Compound & Space group & Case & measured & Theory & Remark & Result \\
\hline
Mg2CdCu4O7 & R3m & - & - & DFT (PBEsol) & - & heat of formation -1.15 eV/atom \\
Ba4Fe & Pm-3m & - & - & MACE-MPA-0 (machine-learned potential) & without LO-TO splitting & top zone-centre optical mode 80 cm^-1 \\
N & C2/c & under an applied pressure of 2 GPa & - & PET-MAD-S 1.6+D3(BJ) (machine-learned potential) & - & volume 16.5 Å3/atom \\
C₁₂Cl₈N₄Se₂ & C2/m & - & - & r2SCAN+D3(BJ) & doubtful: the gap is so narrow that the bands may be inverted & average electron effective mass 7.96 m₀ \\
Co₂Cu₄Al & R3m & - & - & r2SCAN meta-GGA & doubtful & volume 11.7 Å3/atom \\
potarite (PdHg) & P4/mmm & - & volume 16.95 Å³/atom (diffraction) & r2SCAN meta-GGA & - & volume 17.7 Å3/atom \\
LaInS₂ & R3̄m & - & - & HSE06 hybrid DFT & - & average electron effective mass 1.15 m₀ \\
FeRh₂Al₄ & I4/mmm & - & - & r2SCAN meta-GGA & - & bulk modulus K 174 GPa \\
AlB2-type CrB₂ & - & - & ordered moment 0.5 μB (hexagonal C32 (AlB2-type), single crystal, for Cr, neutron scattering) & r2SCAN+rVV10 & - & density of states N(E) averaged over approximately EF ± 0.2 eV 0.396 states/eV per atom; ⟨vF⟩ 3.192 10⁵ m/s; electron spin polarization in an energy window around EF 69.52 %; highest spin moment of any atom 2.158 μ_B \\
Ni₂AuSn & P4/mmm & - & - & MACE-MPA-0 (machine-learned potential) & - & elastic stiffness constant C44 69.50 GPa; Hill-averaged Poisson ratio 0.356; longitudinal sound speed in the polycrystalline material 3.996 km/s; transverse wave speed cT in a polycrystalline solid 1.890 km/s; θD from elastic constants 257.6 K \\
Ca₂ScO₃F & P4/nmm & - & - & SevenNet-l3i5 (machine-learned potential) & - & volume 14.2 Å3/atom \\
Tl₂ZnF₄ & I4/mmm & - & - & DFT-LDA & - & directionally averaged hole effective mass (harmonic mean) 1.545 m₀ \\
Hf₅Mn₄Cu & P4/mmm & - & - & DFT (PBEsol) & - & heat of formation -0.17 eV/atom \\
Au₂CuZn & P4/mmm & - & - & r2SCAN+D3(BJ) & - & calculated electronic band gap 0.00 eV \\
P₃Cl₁₄Br & I4/m & - & - & AM05 & - & average electron effective mass 0.73 m₀ \\
NiAg₂CuSn₂ & Immm & - & - & SevenNet-l3i5 (machine-learned potential) & - & heat of formation 0.01 eV/atom \\
AuCuSb₂O₂Se₂ & P4̄m2 & - & - & revTPSS & - & density of states N(E) averaged over approximately EF ± 0.2 eV 0.060 states/eV per atom \\
HfZr₂Ni₄Ge₄ & Immm & uniaxial strain ∥ [100]: +1% & - & optB88-vdW & - & density of states N(E) averaged over approximately EF ± 0.4 eV 0.443 states/eV per atom \\
inverse Heusler Fe₂CoGe & - & - & - & DFT-LDA & - & lowest optical-branch frequency at the BZ center (negative for an imaginary mode) 223.8 cm^-1 \\
FePd2Co2Pt4 & Cm & - & - & BEEF-vdW & doubtful: it includes the strain energy of another functional's geometry & heat of formation -0.07 eV/atom \\
SeO₃ & Ama2 & - & SeO3 (P-421c): volume 15.32 Å³/atom (diffraction) & rev-vdW-DF2 & - & volume 14.9 Å3/atom \\
ZnNbF6 & Fm-3m & - & - & PET-MAD-S 1.6 (machine-learned potential) & - & longitudinal sound speed in the polycrystalline material 5.962 km/s; transverse wave speed cT in a polycrystalline solid 2.838 km/s; θD from elastic constants 378.1 K \\
SrCuBi & P6̄m2 & - & - & r2SCAN meta-GGA & - & heat of formation -0.60 eV/atom \\
Be2ZnCd2SSe4 & Cc & P1 order with 58% unlike pairs & - & r2SCAN meta-GGA & - & directionally averaged hole effective mass (harmonic mean) 0.736 m₀; total energy with respect to the Cm configuration with 42% unlike-atom pairs -0.749 meV atom⁻¹ \\
Mn₂AlZn & P4/mmm & - & - & PET-OMat-S (machine-learned potential) & without LO-TO splitting & top zone-centre optical mode 337 cm^-1 \\
YCoIr4 & Cmmm & at 10 GPa & - & PET-OMat-S (machine-learned potential) & - & volume 15.9 Å3/atom \\
Sc4P2SbAsO16 & Immm & +2.4% uniaxial strain along [010] & - & MS1 & - & median of the optical transition energies 9.112 eV \\
CsBe4As3 & P4/mmm & -1.5% uniaxial strain along [001] & - & r2SCAN meta-GGA & - & volume 18.7 Å3/atom \\
TlGeTe₃ & P3̄1m & - & - & HSE06 hybrid DFT & - & calculated electronic band gap 0.00 eV \\
Ga5In3N7As & P3m1 & - & - & HSE06 hybrid DFT & doubtful: it includes the strain energy of another functional's geometry & heat of formation -0.13 eV/atom \\
C15 ScNi₂ & - & under an applied pressure of 2.5 GPa & - & LDA (VWN) & - & calculated electronic band gap 0.00 eV \\
Ti3Fe & P63/mmc & - & - & DFT (PBEsol) & - & ρ_calc 5.631 g/cm3; average distance from each atom to its closest neighbor 2.532 Å; a 5.825 Å; lattice constant c 4.003 Å; mean bond length between the Ti site and its 12 nearest neighbours 2.779 Å \\